Computed values

At the DFT-HSE06 level, LaBiAl2O6 (R3) shows a theoretical minimum direct band gap of 4.72 eV. According to DFT-HSE06, chalcopyrite MgP2Sn has a theoretical minimum direct band gap of 2.10 eV. At the r2SCAN+rVV10 level, the calcium bismuth iodide Ca3BiI3 (P21/m) shows a theoretical minimum direct band gap of 1.41 eV. At the DFT-HSE06 level, K4(HNO3)3(NO3)4 (P1) shows a theoretical minimum direct band gap of 4.45 eV. At the DFT-HSE06 level, Nd6O7Se2 (P2/m) (remark: 4f levels left out) shows a theoretical minimum direct band gap of 2.74 eV. According to DFT-HSE06, the sodium tantalum tungsten oxide NaTaW3O12 (R-3c) has a theoretical minimum direct band gap of 4.48 eV, a crystal density of 5.75 g/cm3 and an energy relative to competing phases of 26 meV atom⁻¹. According to DFT-HSE06, bismuth selenide (P-3c1) has a theoretical minimum direct band gap of 0.91 eV. As measured, Bi2Se3 (trigonal layered, R-3m) has a band gap of 0.2 eV (optical measurement). At the DFT-HSE06 level, BeC2MgSi (P3m1) shows a theoretical minimum direct band gap of 4.05 eV. At the DFT-HSE06 level, S3SbSc3 (I4132) shows a theoretical minimum direct band gap of 0.51 eV and a theoretical band gap with SOC of 0.37 eV. According to DFT-HSE06, the strontium lutetium scandium oxide Sr3LuScO6 (C2) has a theoretical minimum direct band gap of 5.41 eV and a theoretical band gap with SOC of 5.18 eV. At the DFT-HSE06 level, cadmium telluride (Pm-3n) shows a theoretical minimum direct band gap of 1.53 eV and a theoretical band gap with SOC of 1.35 eV. Experimentally, CdTe (F-43m) has a band gap of 1.56 eV (0 K) and a band gap of 1.56 eV (bulk). At the PBE0 level, Y2Zr5O13 (P1) shows a theoretical minimum direct band gap of 6.50 eV, a theoretical band gap with SOC of 6.48 eV, a crystal density of 5.85 g/cm3 and an energy relative to competing phases of 48 meV atom⁻¹. At the DFT-HSE06 level, ullmannite-type IrSbSe shows a theoretical minimum direct band gap of 2.07 eV and a theoretical band gap with SOC of 1.82 eV. At the DFT-HSE06 level, hafnium molybdate (P-31c) shows a theoretical minimum direct band gap of 4.76 eV and a theoretical band gap with SOC of 4.60 eV. At the DFT-HSE06 level, the sodium barium aluminum oxide NaBa2AlO4 (Cmc21) shows a theoretical minimum direct band gap of 4.51 eV and a theoretical band gap with SOC of 4.41 eV. According to DFT-HSE06, BN2Sm (R-3c) (remark: 4f levels left out) has a theoretical minimum direct band gap of 3.35 eV and a theoretical band gap with SOC of 3.29 eV. According to DFT-HSE06, titanyl sulfate (Pnma) has a theoretical minimum direct band gap of 5.06 eV, a crystal density of 3.06 g/cm3 and an energy relative to competing phases of 26 meV atom⁻¹. Measurements on TiO(SO4) (phase not stated) find a density of 2.96 g/cm³. According to DFT-HSE06, Cr2(TeO3)3 (P63/m) has a theoretical minimum direct band gap of 4.53 eV and a theoretical band gap with SOC of 4.34 eV. At the DFT-HSE06 level, BO4Pa (I41/amd) shows a theoretical minimum direct band gap of 4.38 eV and a theoretical band gap with SOC of 4.23 eV. At the DFT-HSE06 level, gallium monochloride (Cmcm) shows a theoretical minimum direct band gap of 2.36 eV and a theoretical band gap with SOC of 1.96 eV. According to DFT-HSE06, the indium tin oxide In4Sn3O12 (P-1) has a theoretical minimum direct band gap of 2.86 eV, a theoretical band gap with SOC of 2.83 eV, a crystal density of 7.27 g/cm3 and an energy relative to competing phases of 46 meV atom⁻¹. Experiment gives In4Sn3O12 (R-3) an optical gap of 3.5 eV (rough estimate from transmission spectrum, degenerate n-type sputtered film, optical transmission). Experiment gives In4Sn3O12 (rhombohedral, fluorite-related, R-3) a density of 7.3 g/cm³ (theoretical (X-ray) density). At the DFT-HSE06 level, Cd3TeSe2 (P3m1) shows a theoretical minimum direct band gap of 0.97 eV and a theoretical band gap with SOC of 0.68 eV. According to DFT-HSE06, HZO (P2/c) has a theoretical minimum direct band gap of 5.87 eV. At the DFT-HSE06 level, zinc cyanamide (I-4m2) shows a theoretical minimum direct band gap of 4.91 eV, a crystal density of 3.29 g/cm3 and an energy relative to competing phases of 5 meV atom⁻¹. According to DFT-HSE06, neodymium oxide (P-3m1) (remark: 4f levels left out) has a theoretical minimum direct band gap of 5.67 eV and a theoretical band gap with SOC of 5.25 eV. Experiment gives Nd2O3 (P-3m1) a band gap of 4.6 eV. Experiment gives Nd2O3 (Ia-3) an optical gap of 4.8 eV (give or take 0.1, at an unstated temperature, by spectroscopic ellipsometry, on an epitaxial film). At the DFT-HSE06 level, the silver mercury vanadium oxide AgHgVO4 (Fdd2) shows a theoretical minimum direct band gap of 2.87 eV. At the DFT-HSE06 level, B4BiLu2O12Sc (P1) shows a theoretical minimum direct band gap of 5.48 eV and a theoretical band gap with SOC of 4.54 eV. According to DFT-HSE06, francium oxide (P-3m1) has a theoretical minimum direct band gap of 2.27 eV and a theoretical band gap with SOC of 1.59 eV. According to HSEsol, h-BN-type zinc oxide has a theoretical minimum direct band gap of 2.77 eV, a crystal density of 6.11 g/cm3 and an energy relative to competing phases of 60 meV atom⁻¹. Measurements on ZnO (P63mc) find a band gap of 3.44 eV (0 K). Measurements on ZnO (zincite, P63mc) find a density of 5.7 g/cm³. According to DFT-HSE06, CuHo3Se7Si (P63) (remark: 4f levels left out) has a theoretical minimum direct band gap of 2.63 eV and a theoretical band gap with SOC of 2.46 eV. According to r2SCAN+rVV10, the cesium iridium tin antimonide Cs4IrSn8Sb (I4mm) has a theoretical minimum direct band gap of 1.39 eV. At the DFT-HSE06 level, the calcium yttrium fluoride Ca3Y4F18 (I-43m) shows a theoretical minimum direct band gap of 9.86 eV.